Q: What does r2SCAN+rVV10 shifted to the HSE06 gap give for Hg<sub>4</sub>GeS<sub>6</sub> in Cc, #9?
A: The refractive index (589 nm, 35° from c) is 2.84, the refractive index n<sub>b</sub> at 589 nm is 2.90 and the index of refraction at 54° to the a-axis for a wavelength of 589 nm is 2.95.

Q: What does r2SCAN+rVV10 shifted to the HSE06 gap give for KYHgS3 in Cmcm?
A: The index of refraction for a-polarized light (589 nm) is 2.42, the refractive index n<sub>b</sub> at 589 nm is 2.32 and the c-axis refractive index at 589 nm is 2.55.

Task: estimate the r2SCAN+U shifted to the HSE06 gap result for TlU2O6 in Imma.
Answer: index of refraction for a-polarized light (589 nm) 2.08, refractive index n<sub>b</sub> at 589 nm 2.10 and c-axis refractive index at 589 nm 2.11

Task: estimate the r2SCAN+rVV10 shifted to the HSE06 gap result for GaAlCl<sub>4</sub> (gallium(I) tetrachloroaluminate) in Pnna, #52.
Answer: index of refraction for a-polarized light (589 nm) 1.90, refractive index n<sub>b</sub> at 589 nm 1.87 and c-axis refractive index at 589 nm 1.87

Task: estimate the r2SCAN shifted to the HSE06 gap result for CeTh3S8 in I4/mmm.
Answer: index of refraction at 589 nm for light polarized perpendicular to the c-axis 3.65 and c-axis refractive index at 589 nm 3.70

Task: estimate the r2SCAN+rVV10 shifted to the HSE06 gap result for YSbBr6 in C2.
Answer: index of refraction at 589 nm for light polarized perpendicular to the ab-plane 2.20, index of refraction for a-polarized light (589 nm) 2.28 and refractive index n<sub>b</sub> at 589 nm 2.28

Task: estimate the r2SCAN+rVV10 shifted to the HSE06 gap result for MgLiFrS<sub>2</sub> in I-4m2, #119.
Answer: index of refraction at 589 nm for light polarized perpendicular to the c-axis 2.05 and c-axis refractive index at 589 nm 2.04

Task: estimate the r2SCAN shifted to the HSE06 gap + SOC result for LuSbI<sub>6</sub> in C2, #5.
Answer: index of refraction at 589 nm for light polarized perpendicular to the ab-plane 2.61, refractive index n<sub>b</sub> at 589 nm 2.74 and index of refraction for a-polarized light (589 nm) 2.74

Task: estimate the r2SCAN shifted to the HSE06 gap + SOC result for HgFr<sub>2</sub>Po<sub>2</sub> in C2/m, #12.
Answer: refractive index n<sub>b</sub> at 589 nm 2.43, refractive index (589 nm, 25° from c) 2.53 and index of refraction at 42° to the a-axis for a wavelength of 589 nm 4.41

Task: estimate the r2SCAN shifted to the HSE06 gap result for AgCs<sub>3</sub>F<sub>5</sub> in P4/mbm, #127.
Answer: index of refraction at 589 nm for light polarized perpendicular to the c-axis 1.58 and c-axis refractive index at 589 nm 1.61

Task: estimate the r2SCAN+rVV10 shifted to the HSE06 gap result for Rb3Tl3PbCl8 in R-3m.
Answer: index of refraction at 589 nm for light polarized perpendicular to the c-axis 1.83 and c-axis refractive index at 589 nm 1.82

Task: estimate the r2SCAN+rVV10 shifted to the HSE06 gap result for YAg3Cl6 in R-3.
Answer: index of refraction at 589 nm for light polarized perpendicular to the c-axis 1.94 and c-axis refractive index at 589 nm 1.93

Task: estimate the r2SCAN+rVV10 shifted to the HSE06 gap result for CsCeTeS in P-6m2.
Answer: index of refraction at 589 nm for light polarized perpendicular to the c-axis 2.39 and c-axis refractive index at 589 nm 2.27

Task: estimate the r2SCAN+rVV10 shifted to the HSE06 gap result for InAgBaSe<sub>3</sub> in P2<sub>1</sub>/m, #11.
Answer: refractive index n<sub>b</sub> at 589 nm 3.03, index of refraction at 14° to the a-axis for a wavelength of 589 nm 3.08 and refractive index (589 nm, 29° from c) 3.21

Q: What does r2SCAN+rVV10 shifted to the HSE06 gap give for Cd<sub>2</sub>TlCs<sub>2</sub>Br<sub>7</sub> in I4/mmm, #139?
A: The index of refraction at 589 nm for light polarized perpendicular to the c-axis is 1.97 and the c-axis refractive index at 589 nm is 1.98.

Task: estimate the r2SCAN shifted to the HSE06 gap result for HfSc<sub>2</sub>MgO<sub>6</sub> in R3, #146.
Answer: index of refraction at 589 nm for light polarized perpendicular to the c-axis 1.99 and c-axis refractive index at 589 nm 1.94

Task: estimate the r2SCAN shifted to the HSE06 gap result for RbHSO<sub>4</sub> (rubidium bisulfate) in P2<sub>1</sub>/c, #14.
Answer: index of refraction at 48° to the a-axis for a wavelength of 589 nm 1.51, refractive index n<sub>b</sub> at 589 nm 1.53 and refractive index (589 nm, 29° from c) 1.55
Experiment gives it a refractive index of 1.473 (at 589 nm, only one index listed).

Q: What does r2SCAN shifted to the HSE06 gap give for YCsO<sub>2</sub> in P6<sub>3</sub>/mmc, #194?
A: The index of refraction at 589 nm for light polarized perpendicular to the c-axis is 1.96 and the c-axis refractive index at 589 nm is 1.92.

Q: What does r2SCAN+U shifted to the HSE06 gap give for Ba3UZr2O9 in P-3m1?
A: The index of refraction at 589 nm for light polarized perpendicular to the c-axis is 2.13 and the c-axis refractive index at 589 nm is 2.16.

Task: estimate the r2SCAN+rVV10 shifted to the HSE06 gap result for TlSe-type thallium indium selenide.
Answer: index of refraction at 589 nm for light polarized perpendicular to the c-axis 3.39 and c-axis refractive index at 589 nm 3.38
Experimentally, it has a refractive index of 2.99 (at 1150 nm, in the basal plane, Sellmeier fit to earlier ellipsometry data) and a refractive index of 3.26 (at 1150 nm, along c, Sellmeier fit to earlier ellipsometry data).

Q: What does r2SCAN+rVV10 shifted to the HSE06 gap give for Tl3Re2NBr10 in I4/mmm?
A: The index of refraction at 589 nm for light polarized perpendicular to the c-axis is 2.63 and the c-axis refractive index at 589 nm is 2.60.

Task: estimate the r2SCAN+U shifted to the HSE06 gap result for AmMn<sub>3</sub>Ba<sub>4</sub>O<sub>12</sub> in R-3m, #166.
Answer: index of refraction at 589 nm for light polarized perpendicular to the c-axis 2.29 and c-axis refractive index at 589 nm 2.39

Task: estimate the r2SCAN+rVV10 shifted to the HSE06 gap result for Tl3Ce2BiSe6 in C2/m.
Answer: refractive index n<sub>b</sub> at 589 nm 2.90, index of refraction at 28° to the a-axis for a wavelength of 589 nm 2.90 and refractive index (589 nm, 10° from c) 2.93

Task: estimate the r2SCAN shifted to the HSE06 gap result for DyMo2SbO9 in C2/c.
Answer: refractive index (589 nm, 60° from c) 2.09, refractive index n<sub>b</sub> at 589 nm 2.10 and index of refraction at 26° to the a-axis for a wavelength of 589 nm 2.13

Q: What does r2SCAN+U+rVV10 shifted to the HSE06 gap give for MoRbBr<sub>6</sub> in C2/c, #15?
A: The n (λ = 589 nm, E nearly ⊥ bc) is 1.34, the refractive index n<sub>b</sub> at 589 nm is 1.83 and the refractive index (589 nm, 3° from c) is 2.12.

Task: estimate the r2SCAN shifted to the HSE06 gap + SOC result for Ba<sub>3</sub>Po<sub>2</sub>Se in P-3m1, #164.
Answer: index of refraction at 589 nm for light polarized perpendicular to the c-axis 2.88 and c-axis refractive index at 589 nm 2.87

Task: estimate the r2SCAN shifted to the HSE06 gap result for cuspidine-type Ga<sub>2</sub>Pr<sub>4</sub>O<sub>9</sub>.
Answer: refractive index (589 nm, 27° from c) 1.90, index of refraction at 46° to the a-axis for a wavelength of 589 nm 1.91 and refractive index n<sub>b</sub> at 589 nm 1.92

Q: What does r2SCAN+rVV10 shifted to the HSE06 gap give for Bi<sub>2</sub>DyTl<sub>3</sub>S<sub>6</sub> in C2/m, #12?
A: The refractive index n<sub>b</sub> at 589 nm is 3.77, the refractive index (589 nm, 51° from c) is 3.78 and the index of refraction at 33° to the a-axis for a wavelength of 589 nm is 3.81.

Task: estimate the r2SCAN+rVV10 shifted to the HSE06 gap result for SrCsBr<sub>2</sub>Cl in P4/mmm, #123.
Answer: index of refraction at 589 nm for light polarized perpendicular to the c-axis 1.68 and c-axis refractive index at 589 nm 1.67

Task: estimate the r2SCAN+U shifted to the HSE06 gap result for MnCr(PO4)2 in P1.
Answer: refractive index (589 nm, 48° from c) 1.89, refractive index (589 nm, 58° from c) 1.91 and refractive index for 589 nm light polarised at an angle of 24° to the b-axis 1.97

Task: estimate the r2SCAN+U shifted to the HSE06 gap result for ZnVP2O7 in P-1.
Answer: 589 nm index of refraction with vibration direction nearly normal to (001) 1.73, refractive index for 589 nm light polarised at an angle of 25° to the b-axis 1.75 and index of refraction at 16° to the a-axis for a wavelength of 589 nm 1.77

Q: What does r2SCAN shifted to the HSE06 gap give for SnSr<sub>2</sub>F<sub>8</sub> in C2/m, #12?
A: The refractive index n<sub>b</sub> at 589 nm is 1.44, the refractive index (589 nm, 8° from c) is 1.45 and the n (λ = 589 nm, E nearly ⊥ bc) is 1.46.